compound & symmetry & system & method & remark & result & measured \\
\hline
MgPb2S2Se & P3m1 & (11-20) surface plane, d_slab = 8.1 Å & HSE06 & - & theoretical E_gap 2.45 eV & - \\
Ag4In5 & C2/m & (100) surface plane, d_slab = 15.0 Å & PET-OMat-S (machine-learned potential) & - & surface energy 0.51 J m⁻² & - \\
MgZnO2 & P2/m & Se substituting for O (next to 4 Mg and 2 Zn), 1 in 16 & LDA & doubtful: it includes the strain energy of another functional's geometry & energy of substitution 6.34 eV & - \\
HfTi3O8 & Immm & - & PBEsol & - & mixing energy relative to TiO2 and HfO2 in the P42/mnm structure 18.58 meV atom⁻¹ & - \\
In2PAs & Cm & V(As)^× (site 3 of 4), simulation box of 32 atoms & HSE06 & - & theoretical widest DOS gap near the Fermi level EF 0.593 eV; theoretical HOMO-LUMO energy gap ΔEHL 0.000 eV & - \\
PdTeI & P4_2/mmc & (001) surface plane, d_slab = 5.6 Å & HSE12 & doubtful: it includes the strain energy of another functional's geometry & surface energy 0.21 J m⁻² & - \\
TiPdSi & Pnma & (110) surface plane, d_slab = 4.8 Å & r²SCAN+D3(BJ) & doubtful: it includes the strain energy of another functional's geometry & surface energy 2.47 J m⁻² & - \\
ZrTi2PdO & I4/mcm & C(O), 1 out of 6 & HISS & - & near-Fermi-level density of states (DOS, window half-width ≈ 0.4 eV) 0.552 states/eV per atom & - \\
Sr2CeO4 & Pbam & (010) surface plane, d_slab = 5.1 Å & r2SCAN & - & EA 1.72 eV & - \\
LaYGeSe & R3m & (11-20) surface plane, d_slab = 4.2 Å & HSE06 & - & valence band maximum below the vacuum level 3.76 eV & - \\
NbMoSn4 & I4/mcm & - & WC & - & near-Fermi-level density of states (DOS, window half-width ≈ 0.4 eV) 0.601 states/eV per atom & - \\
GaAl3As4 & P3m1 & neutral Ga-on-As antisite (site 7 of 8), 64-atom cell & r²SCAN+D4 & doubtful & net magnetic moment of the simulation cell (spin only) 0.208 μ_B; maximum local spin moment 0.035 μ_B & - \\
YFe2Ga2C & P4/mmm & - & LDA & - & near-Fermi-level density of states (DOS, window half-width ≈ 0.4 eV) 0.706 states/eV per atom & - \\
FeMnNi3 & Imm2 & - & r2SCAN & doubtful: it relaxed to a cell whose proportions differ from the given one's by over 8% & magnetization M 1.75 Bohr magnetons per atom & - \\
Sc3InN4 & I4/mmm & Sn(In), 1 out of 4 & r2SCAN & doubtful & energy of substitution 0.90 eV & - \\
TaNb2ReS8 & Imm2 & V(S)^× (site 2 of 4), relative to the pure elements, supercell of 24 atoms & PET-OMAD-S (machine-learned potential) & doubtful: it includes the strain energy of another functional's geometry & energy of formation 2.73 eV & - \\
Ir2NiCu2Al3 & Cmm2 & H(i)^×, relative to the pure elements, supercell of 32 atoms & SevenNet-l3i5 (machine-learned potential) & - & energy of formation 0.32 eV & - \\
TiAl3-type Pd3In & - & - & WC & doubtful: the average over energy may be far from the value at the Fermi level itself, and can even change the other way & near-Fermi-level density of states (DOS, window half-width ≈ 0.4 eV) 0.596 states/eV per atom & - \\
Cd6S5Te & C2 & (100) surface, 12.6 Å film & WC & - & EA 4.20 eV & - \\
Ga2B3P5 & Cm & - & r2SCAN & - & average distance between B and its 4 nearest neighbours 2.020 angstrom & - \\
Mn5FeNi4 & P4/m & neutral Mn-on-Ni antisite, 30-atom cell & HSE06 & doubtful: the cells may differ in a second way, such as a distortion that only some of them made, so their differences needn't come from the stated change & near-Fermi-level density of states (DOS, window half-width ≈ 0.4 eV) 0.136 states/eV per atom; degree of spin polarisation around EF 72.11 % & - \\
tetragonal BiOCl & - & - & rev-vdW-DF2 & - & theoretical E_gap 2.60 eV & band gap = 3.44 eV (tetragonal, powder, UV-vis diffuse reflectance) \\
RuIr3 & I4/mmm & Co(Ru), 1 out of 8 & HISS & doubtful & net magnetic moment of the simulation cell (spin only) 2.986 μ_B & - \\
SrAl2TiO6 & C2/c & - & PBEsol & - & ΔHf -3.11 eV atom⁻¹ & - \\